Calculated properties

Task: estimate the PET-OMat-S (machine-learned potential) result for BaZrS3 (P63/mmc) (remark: without LO-TO splitting).
Answer: highest Γ-point phonon frequency 354 cm-1

Task: estimate the DFT-PBEsol result for zircon-type ZrSiO4 (+1.5% biaxial strain in the (100) plane).
Answer: hole effective mass m_h* harmonically averaged over directions 2.323 m0, total energy per atom referenced to zero strain 7.321 meV/atom and average in-plane stress (σ_xx + σ_yy)/2 (tensile > 0) 7.326 GPa

Task: estimate the PET-OMat-S (machine-learned potential) result for PdPtP (P-62m).
Answer: E_f -0.39 eV/atom

Q: What does DFT-HSE06 give for BSb (Fmm2)?
A: The theoretical band gap E_g is 0.00 eV.

Task: estimate the DFT-r2SCAN result for TaMo7 (C2/m) (at 8 GPa).
Answer: atomic volume 15.5 Å³ per atom

Q: What does DFT-PBE give for Pb2HgSe3 (Immm)?
A: The E_f is -0.38 eV/atom.

Task: estimate the SevenNet-0 (machine-learned potential) result for Au2ScGaO4 (P-3m1).
Answer: G_VRH 37.07 GPa, aggregate Young's modulus Y (VRH) 102.5 GPa, stiffness matrix element C11 186.6 GPa, stiffness matrix element C12 94.96 GPa, stiffness matrix element C13 108.1 GPa and stiffness matrix element C33 371.3 GPa

Task: estimate the HSE06@PBE result for a sheet of MoTe2 (+1.6% uniaxial strain in its plane, at right angles to a shortest lattice vector, other dimensions held).
Answer: ionization potential (IP) 5.00 eV

Q: What does DFT-PBE give for V7Cu3B2C6 (P6/mmm)?
A: The max. atomic spin moment m_s is 0.000 μ_B.

Task: estimate the PET-OMat-S (machine-learned potential) result for γ-WO3 (remark: doubtful).
Answer: atomic volume 14.3 Å³ per atom
In experiments on WO3 (P21/c), the volume is 13.22 Å³/atom (diffraction).

Task: estimate the DFT (LDA) result for rock-salt RbF (Fm-3m).
Answer: VRH Poisson's ratio 0.311, polycrystalline longitudinal sound velocity 3.771 km/s, speed of sound (shear waves, polycrystal) 1.975 km/s and θ_D^el 240.7 K
When RbF (Fm-3m) is measured, the Poisson's ratio is 0.299 (NaCl structure, polycrystal, 298 K, Voigt-Reuss-Hill average of single-crystal constants, from single-crystal elastic constants), the longitudinal speed of sound is 3.416 km/s (rock salt, 295 K, Hill average of single-crystal constants, ultrasonic pulse), the transverse speed of sound is 1.82 km/s (rock salt, polycrystal) and the Debye temperature is 222 K (rocksalt, from elastic constants, zero-temperature value from experimental elastic constants).

Q: What does DFT-PBEsol give for BaCaMn2Bi4 (P4mm) (+2% biaxial strain in the (100) plane) (remark: not the ground state)?
A: The lattice parameter c is 11.22 angstrom, the theoretical density is 8.014 g/cm^3, the avg. NN distance r_NN is 3.064 angstrom, the minimum first-shell coordination distance d_min of Ca is 3.377 angstrom, the d_max from Ca to its first coordination shell is 3.533 angstrom and the out-of-plane strain ε_⊥ for the (100) orientation is -1.577 %.

Q: What does DFT-PBEsol give for rhombohedral Ba2BiSbO6 (+1.6% biaxial strain in the (10-10) plane, other dimensions held)?
A: The theoretical band gap E_g is 1.66 eV.

Q: What does DFT-PBEsol give for AlVS4 (Cmmm)?
A: The theoretical band gap E_g is 0.00 eV.

Q: What does RPBE+D3(BJ) give for AsSb3STe5 (R3m)?
A: The theoretical lowest direct bandgap is 0.346 eV.

Q: What does PET-OMat-S (machine-learned potential) give for NbTiSi2 (Pmmm)?
A: The atomic volume is 15.4 Å³ per atom.

Q: What does PET-OMat-S (machine-learned potential) give for LiRuCd2 (Fm-3m) (on the lattice of LiRuIn2) (remark: without LO-TO splitting)?
A: The highest Γ-point phonon frequency is 303 cm-1.

Q: What does DFT-PBEsol give for TiPtSi (F-43m)?
A: The frequency of the lowest Γ-point optical mode (negative values denote imaginary frequencies) is 258.5 cm-1.

Q: What does rSCAN give for LaYGa2O6 (P4/mmm) (at 12 GPa)?
A: The electron effective mass is 0.54 m0.

Task: estimate the PET-MAD-S 1.6 (machine-learned potential) result for Hf4Zr4C3N5 (Cm) (+3.6% shear strain between [100] and [010]).
Answer: total energy per atom referenced to zero strain 9.298 meV/atom and shear stress component 6.789 GPa

Task: estimate the PBE+D3(BJ) result for ZrSnSe4 (P2/m) (at 4 GPa).
Answer: theoretical band gap E_g 0.00 eV

Q: What does DFT-PBE give for PdPtAl4 (R-3m) (at 7.5 GPa)?
A: The a-axis lattice constant is 4.133 angstrom, the lattice parameter c is 20.21 angstrom, the theoretical density is 6.823 g/cm^3, the avg. NN distance r_NN is 2.529 angstrom and the Pt-site bond length averaged over the 8 nearest neighbours is 2.530 angstrom.

Task: estimate the DFT-PBEsol result for NiCu3 (R-3m) (+2% biaxial strain in the (0001) plane).
Answer: density of states within about 0.2 eV of the Fermi energy 0.526 states/eV per atom, average Fermi velocity 5.349 10⁵ m/s, total energy per atom referenced to zero strain 8.662 meV/atom and average in-plane stress (σ_xx + σ_yy)/2 (tensile > 0) 6.198 GPa

Q: What does DFT-r2SCAN give for L12 Ni3Pd (Pm-3m) (spins ferromagnetic)?
A: The E_f is 0.03 eV/atom.

Task: estimate the DFT-PBEsol result for sulvanite Cu3VS4 (P-43m).
Answer: E_f -0.63 eV/atom

Q: What does DFT (LDA) give for HfNbV2O8 (P2/m) (+3% biaxial strain in the (001) plane)?
A: The density of states within about 0.4 eV of the Fermi energy is 0.557 states/eV per atom, the spin polarization ratio near the Fermi energy is 85.36 %, the max. atomic spin moment m_s is 1.336 μ_B, the total energy per atom referenced to zero strain is 15.60 meV/atom and the average in-plane stress (σ_xx + σ_yy)/2 (tensile > 0) is 8.437 GPa.

Q: What does DFT-PBE give for Zr2AgIn (P4mm) (on the lattice of Ti2AgIn)?
A: The density of states within about 0.2 eV of the Fermi energy is 0.739 states/eV per atom and the average Fermi velocity is 3.577 10⁵ m/s.

Task: estimate the PET-OMAD-S (machine-learned potential) result for TiO2 (P3_221).
Answer: atomic volume 19.6 Å³ per atom
In experiments on TiO2 (P42/mnm), the volume is 10.41 Å³/atom (diffraction).

Task: estimate the AM05 result for Ag3Cu3In2 (Pmm2).
Answer: theoretical band gap E_g 0.00 eV

Q: What does rigid-ion Morse (force field) give for MgZn5O6 (P3m1) (+1.5% biaxial strain in the (10-10) plane)?
A: The total energy per atom referenced to zero strain is 2.489 meV/atom and the average in-plane stress (σ_xx + σ_yy)/2 (tensile > 0) is 2.302 GPa.

Task: estimate the PET-OMat-S (machine-learned potential) result for Ni6CSi2 (P-62m).
Answer: E_f -0.28 eV/atom

Q: What does DFT-PBEsol give for Ru9Rh (P-6m2) (-1% biaxial strain in the (0001) plane)?
A: The atomic volume is 13.1 Å³ per atom.